First-principles data

| Formula | Space group | Case | Method | Result | expt. |
|---|---|---|---|---|---|
| indium nitride | #194 | - | PBE+SOC | formation energy per atom 0.3 eV/atom | InN (wurtzite, P63mc): formation enthalpy = -21 kJ/mol (298 K) |
| rutile titanium dioxide | - | uniaxially strained by +2% along [001], zero transverse strain | GW (G0W0@PBE) | calculated minimum direct band gap 3.077 eV | unstrained TiO2 (rutile, P42/mnm): smallest direct gap = 3.2 eV |
| Ir2NiCuAl4 | Cmmm | - | TPSS | N(E) within ~0.2 eV of E<sub>F</sub> 0.294 states/eV per atom | - |
| MgSc2O4 | I4/mmm | - | SevenNet-l3i5 (machine-learned potential) | formation energy per atom -2.8 eV/atom | - |
| Mg<sub>2</sub>Cd<sub>2</sub>I<sub>5</sub>Cl<sub>3</sub> | - | two-dimensional structure, both in-plane lattice constants changed by +4% | MACE-MPA-0 (machine-learned potential) | strain-induced change in total energy 13.88 meV/atom; average in-plane stress (tensile positive) 0.937 N/m | - |
| CdZn<sub>3</sub>Se<sub>2</sub>Te<sub>2</sub> | #115 | - | RPBE | atomic volume 29 Å3/atom | - |
| ScGaO<sub>3</sub> | #8 | -0.8% (010) biaxial strain | r2SCAN | atomic volume 11 Å3/atom | - |
| Ti2Nb2VN5 | I4mm | -1% biaxial strain in the (100) plane | PBEsol | c-axis length 21.14 Å; density 6.974 g/cm3; average nearest-neighbour interatomic distance 2.074 Å; minimum first-shell distance around Nb 2.066 Å; distance from Nb to its farthest first-shell neighbor 2.186 Å; out-of-plane strain normal to (100) 0.864 % | - |
| ZrTiS2Se2 | P3m1 | -4.5% biaxial strain in the (0001) plane | PBE+D3(BJ)-ATM | atomic volume 20 Å3/atom | - |
| Li<sub>2</sub>SbNbO<sub>6</sub> | #148 | uniaxially strained by +0.75% along [0001] | HSE06@PBE | calculated minimum direct band gap 5.213 eV | - |
| Si4GeC2Sn | Pm | +1.5% biaxial strain in the (100) plane | PBE | calculated band gap 0.0 eV | - |
| Zr<sub>3</sub>S<sub>4</sub> | #65 | +3% (100) biaxial strain | PBE | a-axis length 7.175 Å; lattice constant b 10.50 Å; c-axis length 3.775 Å; density 4.692 g/cm3; average nearest-neighbour interatomic distance 2.614 Å; minimum first-shell distance around Zr 2.604 Å | - |
| SnPtS<sub>4</sub> | - | two-dimensional structure, uniaxial Δa/a<sub>0</sub> = +2%, with a the shortest lattice vector | HSE06 | ionization potential 6.9 eV | - |
| indium monoselenide | - | two-dimensional structure, both in-plane lattice constants changed by +2.4% | PBE | average nearest-neighbour interatomic distance 2.700 Å; thickness between the outermost atoms 5.275 Å; minimum first-shell distance around Se 2.700 Å; distance from Se to its farthest first-shell neighbor 2.700 Å | - |
| In<sub>3</sub>Ga<sub>2</sub>AlAs<sub>6</sub> | #156 | - | PET-OMat-S+D3(BJ) (machine-learned potential) | lowest zone-center optical phonon frequency (negative if imaginary) 27.73 cm⁻¹ | - |
| PbSnBr6 | R3 | - | PBE+D3(BJ) | lowest zone-center optical phonon frequency (negative if imaginary) 28.36 cm⁻¹; mean high-frequency relative permittivity 4.617; static refractive index n(0) averaged over directions 2.149 | - |
| ZrSi<sub>3</sub>O<sub>8</sub> | #42 | +1.5% (100) biaxial strain | CHGNet 0.3.0 (machine-learned potential) | strain-induced change in total energy 3.571 meV/atom; mean in-plane stress σ<sub>∥</sub> (positive = tensile) 1.827 GPa | - |
| TiSn<sub>2</sub>S<sub>3</sub>Se<sub>3</sub> | #156 | -2.25% (0001) biaxial strain | PET-OMat-S+D3(BJ) (machine-learned potential) | atomic volume 22 Å3/atom | - |
| AuZn2 | Fm-3m | - | WC | atomic volume 18 Å3/atom | - |
| BaSnZr<sub>2</sub>O<sub>6</sub> | #25 | - | AM05 | atomic volume 15 Å3/atom | - |
| Ti2N2O | Cmc21 | +2% uniaxial strain along [100], other dimensions held | PBEsol | average nearest-neighbour interatomic distance 1.856 Å; minimum first-shell distance around Ti 1.826 Å; distance from Ti to its farthest first-shell neighbor 1.928 Å | - |
| Pb<sub>2</sub>TiTaO<sub>6</sub> | #123 | uniaxially strained by -0.8% along [110] | PBE | atomic volume 13 Å3/atom | - |
| WTiCN | #164 | +0.75% (0001) biaxial strain | r2SCAN | DOS at E<sub>F</sub> 0.652 states/eV per atom | - |
| Sn5Si6 | C2/c | at 2 GPa | PBE | N(E) within ~0.4 eV of E<sub>F</sub> 0.463 states/eV per atom | - |
| RbNaH<sub>2</sub>O<sub>2</sub> | #6 | +1% (001) biaxial strain | SevenNet-0 (machine-learned potential) | atomic volume 17 Å3/atom | - |
| InGa<sub>3</sub>P<sub>4</sub> | #160 | - | PET-OMat-S (machine-learned potential) | atomic volume 22 Å3/atom | - |
| beta′-AgZn | #221 | - | PBE+D3 | N(E) within ~0.2 eV of E<sub>F</sub> 0.250 states/eV per atom; avg. Fermi velocity v<sub>F</sub> 14.05 10⁵ m/s | - |
| barium disulfide | #64 | - | r²SCAN+D3(BJ) | calculated band gap 2.3 eV | BaS2 (C2/c): band gap = 2.72 eV (nanostructure, diffuse reflectance) |
| indium bismuthide | #194 | - | LDA | N(E) within ~0.2 eV of E<sub>F</sub> 0.586 states/eV per atom; avg. Fermi velocity v<sub>F</sub> 8.501 10⁵ m/s; E − E(P4/nmm) 62.97 meV/atom | - |
| ZnPbO<sub>2</sub> | #99 | uniaxially strained by +0.8% along [110] | rev-vdW-DF2 | strain-induced change in total energy 0.534 meV/atom; axial stress under uniaxial loading (tensile positive) 1.345 GPa | - |
| RuOs | #65 | in the unit cell of RuFe | PBE | N(E) within ~0.2 eV of E<sub>F</sub> 1.573 states/eV per atom; avg. Fermi velocity v<sub>F</sub> 3.938 10⁵ m/s; highest spin moment of any atom 0.000 μB | - |
| ordered Sr₀.₅Ba₀.₅HfO₃ | P4/mmm, No. 123 | - | GW (G0W0@PBE) | calculated minimum direct band gap 5.435 eV | - |